Compound & Symmetry & Case & Method & Remark & Result & experiment \\
\hline
ordered TiSi0.5Ge0.5 & Pmc2_1 & - & DFT (PBEsol) & - & theoretical electronic band gap 0.00 eV & - \\
Zr4TiMg5 & P4/mmm & +2% biaxial strain in the (001) plane & r2SCAN meta-GGA & - & lattice strain Δd/d_0 of the (001) planes -2.752 % & - \\
CsRb2PO4 & I-42m & - & MACE-MPA-0 (machine-learned potential) & - & V/N 21.5 Å^3/atom & - \\
Hf5Cr2N3 & R-3m & - & DFT (PBEsol) & - & ΔE_f -0.93 eV atom⁻¹ & - \\
SiSe & Fm-3m & - & r2SCAN meta-GGA & doubtful: it includes the strain energy of another functional's geometry & ΔE_f 0.15 eV atom⁻¹ & - \\
MnSe (manganese monoselenide) & P6_3mc & - & r2SCAN meta-GGA & not the ground state & magnetic moment per atom 2.50 μB/atom & - \\
CdSnO3 (cadmium metastannate) & R32 & with the lattice vectors of ZnSnO3 & DFT-LDA & - & theoretical electronic band gap 0.91 eV & unstrained CdSnO3 (Pnma): band gap = 3.0 eV (powder) \\
K2HgSiTe4 & I-42m & - & PBEsol+D3 & - & theoretical electronic band gap 0.86 eV & - \\
NaBe2Zn2P3 & R-3m & R-3m order with 100% unlike pairs & PET-OMat-S+D3(BJ) (machine-learned potential) & - & transverse sound velocity v_t of the polycrystalline aggregate 3.086 km s⁻¹; Debye temperature from elastic constants 406.7 K & - \\
C30H32N2O2 & P-1 & - & DFT-LDA & - & theoretical E_g (direct) 0.788 eV & - \\
Na2YScTe4 & P2/m & - & DFT (PBEsol) & - & Debye temperature from elastic constants 217.7 K & - \\
Ca3MgZn2N2As2 & Pm & - & r2SCAN meta-GGA & - & energy at which optical absorption first reaches 10 per micrometre 2.413 eV; 589 nm reflectivity 30.73 %; refractive index at 589 nm 3.481; refractive index at 193 nm 1.601; 193 nm extinction coefficient 1.757 & - \\